Computed values

formula, space group, system, measured, theory, remark, result
CuCl2, P21/c, -, CuCl2 (C2/m): volume = 21.92 Å³/atom (diffraction), PBE+D3(BJ), -, volume 19.2 Å³/atom
S3TeW2, No. 187, P3m1 order with 15% unlike pairs, -, HSE06, -, computed energy gap 0.31 eV
O8Ti3Zr, No. 21, "+2.4% biaxial strain in the (100) plane, other dimensions held", -, rigid-ion Morse (force field), -, energy difference ΔE with respect to the unstrained lattice 17.07 meV per atom; mean biaxial stress (tension positive) 8.906 GPa
GaIn4N6Sc, No. 156, +1.5% biaxial strain in the (0001) plane, -, SevenNet-0 (machine-learned potential), -, energy difference ΔE with respect to the unstrained lattice 4.244 meV per atom; mean biaxial stress (tension positive) 2.924 GPa
Cu2MgO4V, No. 187, "-1.5% biaxial strain in the (0001) plane, other dimensions held", -, PBE, doubtful, N(E) within ~0.2 eV of EF 0.195 states/eV per atom; mean biaxial stress (tension positive) -5.393 GPa
GeO8Si2Sn, No. 65, -, -, optB88-vdW, doubtful: it includes the strain energy of another functional's geometry, formation energy -2.21 eV per atom
Mg4SnSiO8, F-43m, -, -, LDA, -, ν (Hill average) 0.285; isotropic aggregate VP 7.994 km s⁻¹; transverse acoustic velocity vT in polycrystalline form 4.383 km s⁻¹; elastic-constant Debye temperature TD 670.1 K
AsLiRh2, No. 225, -, -, PBEsol, -, volume 12.6 Å³/atom